Computed values

orthorhombic TiCoRhSi [Cmmm, no. 65], pressure: 5 GPa by r2SCAN meta-GGA => lattice constant a 5.456 Å, lattice constant b 6.643 Å, lattice constant c 10.90 Å, density 7.996 g/cm³, mean distance to the nearest neighbour 2.532 Å, shortest distance from Si to its first shell of neighbours 2.512 Å
FeGe2 [I4/mcm], +1.5% uniaxial strain along [001] by r2SCAN meta-GGA => lattice constant a 5.908 Å, lattice constant c 4.982 Å, density 7.682 g/cm³, mean distance to the nearest neighbour 2.536 Å, shortest distance from Fe to its first shell of neighbours 2.491 Å, longest distance from Fe to its first shell of neighbours 2.559 Å; vs experiment: unstrained FeGe2 (tetragonal, I4/mcm): density = 7.7 g/cm³; unstrained FeGe2 (C16 type, I4/mcm): a = 5.911, c = 5.001 Å
cubic NaSrCoH₆ [F4̄3m, no. 216] by HSE06 hybrid DFT => lattice constant a 7.236 Å, density 3.079 g/cm³, mean distance to the nearest neighbour 1.770 Å
LaNbVSi2C [P4/mmm], at 10 GPa by GGA-PBEsol => lattice constant a 4.098 Å, lattice constant c 21.91 Å, density 6.335 g/cm³, mean distance to the nearest neighbour 2.258 Å, shortest distance from C to its first shell of neighbours 2.049 Å, longest distance from C to its first shell of neighbours 2.059 Å
triclinic C₂H₈INOGe [P1̄, no. 2], pressure: 4.5 GPa by HSE06+D3 => lattice constant a 5.944 Å, lattice constant b 5.814 Å, lattice constant c 8.532 Å, density 3.132 g/cm³, mean distance to the nearest neighbour 1.334 Å, mean distance from the I site to its 2 nearest neighbours 2.687 Å
LaZn4 [Cmcm] by r2SCAN meta-GGA => lattice constant a 6.287 Å, lattice constant b 10.20 Å, lattice constant c 6.035 Å, density 6.874 g/cm³, mean distance to the nearest neighbour 2.657 Å, shortest distance from Zn to its first shell of neighbours 2.481 Å; vs experiment: a = 6.34, b = 10.312, c = 6.122 Å (296 K, diffraction, on the paper's own axes)
monoclinic K₂Ta₄V₂O₁₃ [C2/m, no. 12] by PBE+U => lattice constant a 16.11 Å, lattice constant b 3.997 Å, lattice constant c 9.594 Å, β of the conventional cell 100.2 °
WPd3Cu2 [P4/mmm], -1% biaxial strain in the (001) plane by r2SCAN meta-GGA => lattice constant a 2.747 Å, lattice constant c 10.96 Å, density 12.66 g/cm³, mean distance to the nearest neighbour 2.642 Å, shortest distance from Pd to its first shell of neighbours 2.601 Å, longest distance from Pd to its first shell of neighbours 2.747 Å
tetragonal Mn₅Fe₂Ni₇ [P4/mmm, no. 123], (001)-plane biaxial strain: +1.2% by GGA-PBEsol => lattice constant a 2.959 Å, lattice constant c 18.73 Å, density 8.075 g/cm³, mean distance to the nearest neighbour 2.477 Å, shortest distance from Fe to its first shell of neighbours 2.421 Å, longest distance from Fe to its first shell of neighbours 2.959 Å
Ca3WO6 [P21/c] by HSE06 hybrid DFT => lattice constant a 5.543 Å, lattice constant b 5.820 Å, lattice constant c 9.732 Å, density 5.135 g/cm³, mean distance to the nearest neighbour 2.037 Å, β of the conventional cell 124.5 °; vs experiment: a = 5.546, b = 5.809 Å (powder X-ray diffraction, on the paper's own axes)
orthorhombic seleninyl fluoride [Pca2₁, no. 29] by HSE06+D3 => lattice constant a 5.564 Å, lattice constant b 7.569 Å, lattice constant c 6.254 Å, density 3.353 g/cm³, mean distance to the nearest neighbour 1.672 Å; vs experiment: a = 5.65, b = 7.46, c = 6.24 Å (diffraction, on the paper's own axes)
B2PN [Amm2] by r2SCAN+rVV10 => lattice constant a 2.828 Å, lattice constant b 6.965 Å, lattice constant c 5.029 Å, density 2.233 g/cm³, mean distance to the nearest neighbour 1.556 Å
rhombohedral PbCd₄S₃Se₂ [R3m, no. 160] by r2SCAN meta-GGA => lattice constant a 4.237 Å, lattice constant c 54.90 Å, density 5.316 g/cm³, mean distance to the nearest neighbour 2.612 Å
tetragonal YTiGe [P4/nmm, no. 129] by r2SCAN meta-GGA => lattice constant a 4.058 Å, lattice constant c 7.653 Å, density 5.520 g/cm³, mean distance to the nearest neighbour 2.823 Å; vs experiment: a = 4.034, c = 7.6 Å (powder X-ray diffraction)
hexagonal ordered Cu₅Al₀.₅In₀.₅ [P6̄2m, no. 189], (0001)-plane biaxial strain: -1% by r2SCAN meta-GGA => lattice constant a 4.464 Å, lattice constant c 8.558 Å, density 8.738 g/cm³, mean distance to the nearest neighbour 2.553 Å, shortest distance from Cu to its first shell of neighbours 2.541 Å, longest distance from Cu to its first shell of neighbours 2.683 Å
Ac2HfN2S2 [I4/mmm] by HSE06 hybrid DFT => lattice constant a 4.295 Å, lattice constant c 15.12 Å, density 8.626 g/cm³, mean distance to the nearest neighbour 2.473 Å
BaCaMg4Bi4 [Cmmm] by HSE06 hybrid DFT => lattice constant a 6.456 Å, lattice constant b 14.93 Å, lattice constant c 6.441 Å, density 5.939 g/cm³, mean distance to the nearest neighbour 3.104 Å
15R-ZnS [R3m] by r2SCAN meta-GGA => lattice constant a 3.808 Å, lattice constant c 46.72 Å, density 4.138 g/cm³, mean distance to the nearest neighbour 2.332 Å, shortest distance from S to its first shell of neighbours 2.332 Å, longest distance from S to its first shell of neighbours 2.338 Å; vs experiment: a = 3.82, c = 46.8 Å (15R, hexagonal axes); ZnS (phase not stated): density = 4.102 g/cm³
B2 MgLa [Pm3̄m, no. 221] by r2SCAN meta-GGA => lattice constant a 3.982 Å, density 4.292 g/cm³, mean distance to the nearest neighbour 3.449 Å; vs experiment: a = 3.973 Å (CsCl type)
monoclinic Re₂MoTe₆ [C2/m, no. 12], pressure: 8 GPa by r2SCAN+rVV10 => lattice constant a 16.54 Å, lattice constant b 3.327 Å, lattice constant c 7.715 Å, density 10.34 g/cm³, mean distance to the nearest neighbour 2.636 Å, shortest distance from Mo to its first shell of neighbours 2.710 Å
monoclinic InGaAlSb₃ [Cm, no. 8], under uniaxial strain of +1.5% in the [001] direction by HSE06 hybrid DFT => lattice constant a 14.71 Å, lattice constant b 4.420 Å, lattice constant c 6.381 Å, density 5.124 g/cm³, mean distance to the nearest neighbour 2.693 Å, shortest distance from Sb to its first shell of neighbours 2.663 Å
tetragonal gallium bismuthide [I4/m, no. 87], pressure: 1 GPa by r2SCAN meta-GGA => lattice constant a 11.27 Å, lattice constant c 3.224 Å, density 9.041 g/cm³, mean distance to the nearest neighbour 2.890 Å, shortest distance from Bi to its first shell of neighbours 2.983 Å, longest distance from Bi to its first shell of neighbours 3.862 Å
trigonal Na₁₂Li₂Mn₂O₉ [P3̄, no. 147] by PBE+U => lattice constant a 6.599 Å, lattice constant c 9.374 Å
Ti6PtIn [Pm-3], at 6 GPa by r2SCAN meta-GGA => lattice constant a 5.053 Å, density 7.684 g/cm³, mean distance to the nearest neighbour 2.525 Å, shortest distance from In to its first shell of neighbours 2.848 Å, longest distance from In to its first shell of neighbours 2.848 Å, change in volume -3.917 %
trigonal Ni₂Cu₄Al₉ [P3̄m1, no. 164], pressure: 10 GPa by r2SCAN meta-GGA => lattice constant a 3.990 Å, lattice constant c 14.38 Å, density 5.146 g/cm³, mean distance to the nearest neighbour 2.370 Å, shortest distance from Ni to its first shell of neighbours 2.349 Å, longest distance from Ni to its first shell of neighbours 2.695 Å
orthorhombic TiRh₅ [Cmmm, no. 65] by r2SCAN meta-GGA => lattice constant a 3.806 Å, lattice constant b 11.52 Å, lattice constant c 3.821 Å, density 11.15 g/cm³, mean distance to the nearest neighbour 2.685 Å
orthorhombic Hf₄Ni₄BiSb₃ [Fmm2, no. 42] by r2SCAN+D3(BJ) => lattice constant a 6.303 Å, lattice constant b 8.095 Å, lattice constant c 19.53 Å, density 10.15 g/cm³, mean distance to the nearest neighbour 2.564 Å
monoclinic SbO₂IF₈ [P2₁/c, no. 14] by r2SCAN+D3(BJ) (remark: doubtful) => lattice constant a 5.522 Å, lattice constant b 9.799 Å, lattice constant c 12.35 Å; vs experiment: a = 5.72, b = 9.96, c = 12.56 Å (single crystal, single-crystal X-ray diffraction, on the paper's own axes)
SnMoS3Se [C2/m] by r2SCAN+D3(BJ) => lattice constant a 24.76 Å, lattice constant b 3.405 Å, lattice constant c 6.242 Å, density 5.071 g/cm³, mean distance to the nearest neighbour 2.462 Å, β of the conventional cell 104.0 °
bismuth iridate pyrochlore, (111)-plane biaxial strain: +0.75% by r2SCAN meta-GGA => lattice constant a 10.39 Å, density 10.83 g/cm³, mean distance to the nearest neighbour 2.081 Å, shortest distance from Ir to its first shell of neighbours 2.012 Å, longest distance from Ir to its first shell of neighbours 2.028 Å, strain normal to the (111) plane -0.659 %; vs experiment: unstrained Bi2Ir2O7 (pyrochlore, Fd-3m): a = 10.331 Å (powder, X-ray diffraction)
tetragonal pentamolybdenum trisilicide, pressure: 6 GPa by r2SCAN meta-GGA => lattice constant a 9.584 Å, lattice constant c 4.854 Å, density 8.403 g/cm³, mean distance to the nearest neighbour 2.488 Å, shortest distance from Si to its first shell of neighbours 2.427 Å, longest distance from Si to its first shell of neighbours 2.780 Å; vs experiment: Mo5Si3 (I4/mcm) at ambient pressure: a = 9.642, c = 4.909 Å; Mo5Si3 (W5Si3 type, I4/mcm) at ambient pressure: density = 8.19 g/cm³
monoclinic Hf₂TiPd₂Ni₂Sb₄ [Pm, no. 6], pressure: 8 GPa by r2SCAN meta-GGA => lattice constant a 6.592 Å, lattice constant b 4.004 Å, lattice constant c 7.509 Å, density 10.24 g/cm³, mean distance to the nearest neighbour 2.558 Å